Formula; Space group; Case; Functional; Remark; Result; expt.
MgCd3S3Se; P3m1; (11-20) surface, 8.3 Å film; PBEsol; -; surface energy σ 0.40 J m⁻²; -
rhombohedral RbAlC2O6; R-3; neutral vacancy on the aluminum sublattice, 40-atom cell; r2SCAN; -; "total spin magnetic moment of the cell 3 Bohr magnetons; maximum site-projected spin moment 0.224 Bohr magnetons"; -
tetragonal SmMnSi; P4/nmm; (1 0 0) face, 5.9 Å film; PBEsol; -; "density of states within about 0.2 eV of the Fermi energy 3.606 states/eV per atom; spin polarization around the Fermi energy 79.78 %; maximum site-projected spin moment 5.691 Bohr magnetons"; -
monoclinic Zr2Ni7; C2/m; (0 0 1) face, 17.9 Å film; LDA; -; density of states within about 0.2 eV of the Fermi energy 1.005 states/eV per atom; -
tetragonal GaAl6As7; I-4m2; neutral lithium interstitial, 28-atom cell, from the pure elements; HSE06; doubtful: it includes the strain energy of another functional's geometry; defect formation enthalpy ΔHf 0.63 eV; -
tetragonal CaFeCoC2; I-4m2; (1 0 0) face, 6.8 Å film; r2SCAN+rVV10; doubtful: it includes the strain energy of another functional's geometry; surface energy σ 2.37 J m⁻²; -
orthorhombic Y2CuSe; Cmcm; -; r2SCAN; -; formation enthalpy -1.16 eV/atom; -
tetragonal MgAl2O4; I4_1/amd; selenium-on-aluminum substitution, 1 in 8; r2SCAN+rVV10; -; "total spin magnetic moment of the cell 1 Bohr magnetons; maximum site-projected spin moment 0.428 Bohr magnetons"; -
In2SnTeO8; Cmmm; -; HSE06; -; calculated band gap 2.56 eV; -
tetragonal CaPd4Ge2; P4_2/mnm; gold-on-palladium substitution, 1 in 16; MS0; doubtful: it includes the strain energy of another functional's geometry; energy of substitution 0.52 eV; -
orthorhombic HfPtSi2; Pmn2_1; neutral antisite hafnium on the platinum sublattice, 32-atom cell; r2SCAN; -; density of states within about 0.4 eV of the Fermi energy 0.315 states/eV per atom; -
trigonal ordered Hf0.25Zr0.75Sb0.5P0.5; P3m1; selenium-on-phosphorus substitution (next to 3 Hf and 3 Zr), 1 in 8; rev-vdW-DF2; -; density of states within about 0.4 eV of the Fermi energy 0.286 states/eV per atom; -
cubic antiperovskite Na3TeH; -; -; r2SCAN; -; cell parameter a 4.722 angstrom; a = 4.767 Å (cubic antiperovskite, 300 K, synchrotron powder XRD)
tetragonal CaCuBN; P4/nmm; sodium-on-calcium substitution, 1 in 8; PBEsol; -; energy of substitution 2.19 eV; -
NaAl11N12; P1; middle pair; r2SCAN+rVV10; doubtful: it includes the strain energy of another functional's geometry; pair interaction energy (negative = attractive) -0.317 eV; -
hexagonal ScZrPd4Ga2; P-6m2; -; mBEEF; -; density of states within about 0.4 eV of the Fermi energy 0.538 states/eV per atom; -
MnFe3Pt4Ni5; Cm; -; PET-OMat-S (machine-learned potential); -; "GH 73.39 GPa; Hill-averaged Young's modulus 194.0 GPa; highest Gamma-point phonon wavenumber of the calculated cell 263.3 cm⁻¹; mixing energy relative to Fe4Pt4Ni5 and Mn4Pt4Ni5 in the I4/m structure -1.339 meV/atom; ν_VRH 0.322; vL (polycrystal) 4.672 km/s"; -
monoclinic ScBi2AlO6; P2_1/c; silicon-on-bismuth substitution, 1 in 8; r2SCAN+rVV10; doubtful: it includes the strain energy of another functional's geometry; energy of substitution -1.84 eV; -
orthorhombic Fe2Pt5Ge; Pbam; aluminum-on-germanium substitution, 1 in 4; PBEsol; -; "density of states within about 0.4 eV of the Fermi energy 1.009 states/eV per atom; total spin magnetic moment of the cell 0.002 Bohr magnetons; maximum site-projected spin moment 3.110 Bohr magnetons"; -
tetragonal ordered Na0.5Li0.5AlSe2; I-4; -; TASK; -; electron band mass 0.55 m₀; -
tetragonal Sr2SnO4; P4_2/ncm; iron-on-tin substitution, 1 in 4; r2SCAN; -; "total spin magnetic moment of the cell 4 Bohr magnetons; maximum site-projected spin moment 3.297 Bohr magnetons"; -
cubic Lu4NO3; Pm-3m; -; MACE-MPA-0 (machine-learned potential); -; average volume per atom 12.9 A^3/atom; -
stibnite Sb2S3; -; atomically thin sheet, 1 layer; LDA; -; electron band mass 0.19 m₀; -
monoclinic BaSrTiS4; P2_1/m; yttrium-on-strontium substitution, 1 in 4; r2SCAN; -; "cell parameter a 6.848 angstrom; b 6.751 angstrom; lattice parameter c 8.563 angstrom; ⟨dNN⟩ (dopant site, 6-fold coordination) 2.870 angstrom; ΔV/V (per-atom volumes) -1.670 %"; -
monoclinic SnGe2SeTe2; Cm; (0 1 0) face, 8.3 Å film; HSE06; -; EA 4.04 eV; -
Ni2AgIn2; -; film, in (11-20) orientation,, about 9 Å thick, with Co for the outermost Ag; HSE06; -; magnetization M 0.21 μ_B/atom; -
monoclinic Cu2HfSe3; P2_1/m; -; r2SCAN; -; formation enthalpy -0.84 eV/atom; -
hexagonal TaMoS4; P-6m2; iodine-on-sulfur substitution (next to 3 Mo), 1 in 16; optB88-vdW; -; density of states within about 0.4 eV of the Fermi energy 0.430 states/eV per atom; -
AuCuIn2Te4; I-42m; Zn substituting for In, 1 in 8; r2SCAN; -; calculated energy gap between occupied and unoccupied states 0.000 eV; -
Mg4La2IrRh; Amm2; Li substituting for Mg (next to 2 Ir, 5 La, 4 Mg and 1 Rh), 1 in 12; PET-OMAD-S (machine-learned potential); -; energy of substitution 0.37 eV; -
SrCaCu2As2; P-3m1; (11-20) surface, 8.3 Å film; r2SCAN; -; surface energy σ 1.01 J m⁻²; -
monoclinic Hf5NbIn2; C2/m; zinc-on-indium substitution, 1 in 8; PBEsol; doubtful: it relaxed to a cell whose proportions differ from the given one's by over 8%; energy of substitution 0.35 eV; -